DFT results

Within CHGNet 0.3.0 (machine-learned potential), GeSi7 (R3m) (+1% biaxial strain in the (0001) plane) is found to have a volume of 21.1 Å³ per atom.
Within GFN1-xTB (tight binding), In3GaN4 (Cm) (+1.2% biaxial strain in the (100) plane) is found to have an energy relative to the unstrained cell of 2.134 meV/atom and a mean in-plane stress, positive in tension of 1.733 GPa.
Within DFT-LDA, ordered Hg₀.₅Zn₀.₅S (R3m, No. 160) is found to have a lowest optical phonon at the zone centre (negative if imaginary) of 37.24 cm⁻¹.
Within GGA-PBE, GaAlP2 (R3m) is found to have a lowest optical phonon at the zone centre (negative if imaginary) of 94.45 cm⁻¹.
Al₇As₆Ga₂P₃ (Cm, No. 8) (uniaxial [100] strain of -4.5%) was studied in GGA-PBEsol, where its volume equals 21.5 Å³ per atom.
Within GGA-PBE, GeO₄Zr (P4̄m2, No. 115) (remark: without LO-TO splitting) is found to have a highest zone-center phonon frequency of 674 cm⁻¹. Experiment gives GeO4Zr (I41/a) a highest zone-centre phonon of 802 cm⁻¹ (powder, Raman spectroscopy).
Within GGA-PBE, Co₃Ni₂Si₁₀ (C2/m, No. 12) (uniaxial [010] strain of +3%) is found to have a density of states within about 0.4 eV of the Fermi level of 0.234 states/eV per atom, an energy relative to the unstrained cell of 7.180 meV/atom and a uniaxial stress, positive in tension of 6.120 GPa.
O₅SbTa (I4mm, No. 107) (at 3 GPa) was studied in GGA-PBE, where its lattice constant a equals 5.306 Å, its lattice constant c equals 9.124 Å, its density equals 4.949 g/cm³, its mean distance to the nearest neighbour equals 1.894 Å, its shortest distance from O to its first shell of neighbours equals 1.852 Å and its longest distance from O to its first shell of neighbours equals 1.926 Å.
diamond-cubic Ge (Fd3̄m, No. 227) was studied in GGA-PBEsol, where its volume equals 22.9 Å³ per atom. In the lab, Ge (Fd-3m) shows a volume of 22.63 Å³/atom (298 K, diffraction).
FePt₃Zr₂ (R3̄m, No. 166) was studied in GGA-PBE, where its density of states within about 0.2 eV of the Fermi level equals 0.940 states/eV per atom, its spin polarisation near the Fermi level equals -36.70 % and its largest spin moment on one atom equals 2.561 μB.
Within GGA-PBE, B₂FePd₃ (Fmm2, No. 42) (remark: not the ground state) is found to have a formation energy of -0.03 eV per atom.
C₂Sr-II (uniaxial [001] strain of -3%) was studied in MACE-MPA-0+D3(BJ) (machine-learned potential), where its volume equals 18.6 Å³ per atom. Measurements on unstrained C2Sr (C2/c) find a volume of 19.25 Å³/atom (diffraction).
Within PBE0@PBE, Ta3NbO10 (Pmm2) is found to have a calculated smallest direct gap of 4.945 eV.
Within SCAN, CrN₄Zr₃ (Pm3̄m, No. 221) is found to have a density of states within about 0.2 eV of the Fermi level of 0.309 states/eV per atom, a spin polarisation near the Fermi level of 16.78 % and a largest spin moment on one atom of 3.280 μB.
Within GGA-PBEsol, HfWO4 (Pc) (+3.6% shear strain between [001] and [010]) is found to have a mean distance to the nearest neighbour of 2.035 Å, a shortest distance from Hf to its first shell of neighbours of 2.027 Å and a longest distance from Hf to its first shell of neighbours of 2.198 Å.
GeO₃Sn (Amm2, No. 38) was studied in RPBE, where its mean electron effective mass equals 0.36 electron masses.
In2AlAs3 (I-4m2) (-3.6% biaxial strain in the (110) plane) was studied in GGA-PBE, where its lattice constant a equals 4.263 Å, its lattice constant c equals 17.46 Å, its density equals 5.051 g/cm³, its mean distance to the nearest neighbour equals 2.557 Å, its shortest distance from In to its first shell of neighbours equals 2.625 Å and its longest distance from In to its first shell of neighbours equals 2.635 Å.
Within HSEsol, a free-standing 2D crystal of Se₂W is found to have an ionization potential of 5.59 eV.
Within r²SCAN+rVV10, AgAu3O2 (R-3m) is found to have an elastic constant C13 of 82.05 GPa, an elastic constant C33 of 109.3 GPa, an elastic constant C44 of 2.60 GPa, a Poisson's ratio (Hill average) of 0.463, a longitudinal speed of sound in a polycrystal of 2.862 km/s and a transverse speed of sound in a polycrystal of 0.753 km/s.
CaCr₇O₁₂ (Im3̄, No. 204) was studied in r²SCAN, where its largest spin moment on one atom equals 3.030 μB.
Within GGA-PBEsol, Al₃C₆Zr₄ (P6₃/mmc, No. 194) (at 10 GPa) is found to have a density of states within about 0.4 eV of the Fermi level of 0.095 states/eV per atom.
PtSTe (P3m1, No. 156) was studied in r²SCAN+rVV10 (remark: doubtful), where its mean Fermi velocity equals 4.412 10⁵ m/s.
Within LAK, a free-standing 2D crystal of SSeSn (remark: doubtful) is found to have an ionization potential of 6.57 eV.
CdMg₂O₄Zn (P4mm, No. 99) was studied in GGA-PBEsol, where its formation energy equals -1.92 eV per atom.
Li2BiNbO6 (R-3) (at 6 GPa) was studied in GLLB-SC, where its calculated band gap equals 3.17 eV.
Within PET-MAD-S 1.6 (machine-learned potential), NTiW (P31m, No. 157) is found to have a volume of 12.0 Å³ per atom.
PScSe₂Te₂ (P6̄m2, No. 187) was studied in PBE+D3(BJ), where its formation energy equals -0.44 eV per atom.
CLi₆Se (P6̄m2, No. 187) (at 3 GPa) was studied in GGA-PBEsol, where its density of states within about 0.2 eV of the Fermi level equals 0.107 states/eV per atom.
Al₃GaO₁₂Zn₆ (Cm, No. 8) (-1% isotropic strain within the (001) plane) was studied in GGA-PBEsol, where its mean electron effective mass equals 0.25 electron masses.
GeO₆Si₂ (C2, No. 5) was studied in B3LYP, where its calculated smallest direct gap equals 7.235 eV.
Li₂NbO₆Ta (R3, No. 146) (+2.25% isotropic strain within the (0001) plane) was studied in PET-OMat-S (machine-learned potential), where its volume equals 11.3 Å³ per atom.
GeSn₂Te₃ (P3̄m1, No. 164) (biaxially strained by +2% in the (112̄0) plane, cell otherwise fixed) was studied in optB88-vdW, where its calculated band gap equals 0.00 eV.